Computed values

| formula | space group | measured | theory | remark | calculated band gap [eV] |
|---|---|---|---|---|---|
| rhombohedral Zn$_{7}$Fe$_{2}$O$_{10}$ | No. 160 | - | r²SCANh | - | 2.57 |
| monoclinic Cu$_{3}$(PO$_{4}$)$_{2}$ | No. 14 | - | HSE | - | 3.86 |
| monoclinic Sb$_{2}$O$_{5}$ | No. 15 | Sb2O5 (phase not stated): band gap = 3.0 eV (anodic passive film on the metal) | HSE | - | 2.33 |
| monoclinic MgAl$_{2}$SiN$_{4}$ | No. 7 | - | GW (G0W0 from r²SCAN) | - | 6.20 |
| monoclinic HfRu$_{2}$Te$_{6}$ | No. 14 | - | r²SCAN+rVV10 | - | 0.00 |
| Sm2CrNiSi4 | Pmmn | - | r²SCAN | 4f levels left out | 0.00 |
| CuRhS2 | P3m1 | - | r²SCAN | - | 0.09 |
| monoclinic Mn$_{2}$PdBi$_{2}$ | No. 10 | - | r²SCAN+rVV10 | - | 0.00 |
| orthorhombic Ag$_{2}$MgGeS$_{4}$ | No. 31 | - | HSE | - | 2.21 |
| Ni(SCN)2 | C2/m | band gap = 2.5 eV (powder, diffuse reflectance) | HSE | - | 2.80 |
| monoclinic Er1 O5 Sb1 Zr1 | P2_1/c | - | r²SCAN | 4f levels left out | 2.85 |
| trigonal BiGeSbO$_{6}$ | No. 149 | - | HSE | - | 3.74 |
| ScTi4CoPd14 | P4/mmm | - | GGA-PBEsol | - | 0.00 |
| trigonal W$_{4}$Sb$_{2}$Se$_{11}$ | No. 149 | - | HSE | - | 0.84 |
| tetragonal Ta$_{6}$Re$_{4}$Au | No. 139 | - | r²SCAN | - | 0.00 |
| Ba2AgC | Cmce | - | r²SCAN | - | 0.00 |
| tetragonal CuAl$_{2}$SbO$_{6}$ | No. 141 | - | r²SCAN+rVV10 | - | 0.48 |
| Fe2SiO4 | I-42d | - | HSE | - | 2.80 |
| cubic V$_{6}$BiP | No. 210 | - | r²SCAN | - | 0.00 |
| orthorhombic Co$_{2}$Si$_{3}$O$_{8}$ | No. 24 | - | HSE | - | 3.99 |
| 2H-MoS$_{2}$ | No. 194 | - | HSE | - | 1.44 |
| rhombohedral LuAg$_{3}$Br$_{6}$ | No. 148 | - | r²SCAN+rVV10 | - | 2.98 |
| monoclinic Cs$_{2}$MnInCrAsF$_{6}$ | No. 4 | - | r²SCANh | - | 2.15 |
| hexagonal ZrSi$_{2}$N$_{4}$ | No. 169 | - | r²SCAN | - | 2.95 |
| Ta3Mo3C | P4/mmm | - | r²SCAN | - | 0.00 |
| Ge3N4 | Pnma | - | r²SCAN | - | 2.20 |
| orthorhombic CdTe | No. 61 | CdTe (phase not stated): band gap = 1.44 eV (298 K, one of two polymorphs) | r²SCAN | - | 1.26 |
| Au2VSb | P-1 | - | r²SCAN+rVV10 | - | 0.00 |
| monoclinic ZrRu$_{2}$O$_{7}$ | No. 14 | - | r²SCAN+rVV10 | - | 0.44 |
| orthorhombic VTeF | No. 65 | - | r²SCAN+rVV10 | - | 0.00 |
| monoclinic Ga$_{2}$Sn$_{2}$O$_{5}$ | No. 14 | - | r²SCAN+rVV10 | - | 0.31 |
| Bi2ZnTiO6 | P2 | - | G0W0 with spin-orbit coupling | - | 4.49 |